When orthorhombic Pb2KF5 [Imm2] is calculated with HSE06 hybrid DFT, the calculated minimum direct band gap is 5.64 eV.

We ran r2SCAN meta-GGA on wurtzite BP and found that its calculated minimum direct band gap is 2.91 eV. In the lab, BP (F-43m) shows a smallest direct gap of 4.25 eV (film, photo- and electroreflectance).

We ran HSE06 hybrid DFT on tetragonal RaSeS [P4/mmm] and found that its calculated minimum direct band gap is 2.36 eV.

When cubic LaNaPo2 [Fd-3m] is calculated with HSE06 hybrid DFT, the calculated minimum direct band gap is 1.66 eV.

We ran HSE06 hybrid DFT on Ba2Cu3TaO6 [P63/mcm] and found that its calculated minimum direct band gap is 3.07 eV.

We ran HSE06 hybrid DFT on tetragonal BaRaLi2H6 [P4/mmm] and found that its calculated minimum direct band gap is 3.31 eV.

We ran HSE06 hybrid DFT on rhombohedral ThAuN [R-3m] and found that its calculated minimum direct band gap is 1.34 eV.

We ran HSE06 hybrid DFT on Cu2AlRhO4 [R-3m] and found that its calculated minimum direct band gap is 3.42 eV.

We ran r2SCAN meta-GGA on triclinic Ac4As4O13 [P1] and found that its calculated minimum direct band gap is 4.29 eV.

We ran HSE06 hybrid DFT on CuGaI4 [I-4] and found that its calculated minimum direct band gap is 2.91 eV.

When antifluorite Cu2Te is calculated with HSE06+D3, the calculated minimum direct band gap is 0.99 eV and the D_calc is 7.69 g/cm^3. Experimentally, Cu2Te (phase not stated) has a density of 7.27 g/cm³.

When orthorhombic ZnSrO2 [Pnma] is calculated with HSE06 hybrid DFT, the calculated minimum direct band gap is 3.90 eV. Measurements on ZnSrO2 (Pnma) find a band gap of 3.95 eV (nanostructure, optical absorption edge).

We ran r2SCAN meta-GGA on rhombohedral Ba3ClF5 [R3m] and found that its calculated minimum direct band gap is 5.99 eV.

We ran HSE06 hybrid DFT on Y2HfTe5 [C2/m] and found that its calculated minimum direct band gap is 1.09 eV.

When orthorhombic AuKO2 [Pmmm] is calculated with HSE06 hybrid DFT, the calculated minimum direct band gap is 3.41 eV.

When Li2SO4 [Fd-3m] is calculated with r2SCAN meta-GGA, the calculated minimum direct band gap is 6.42 eV.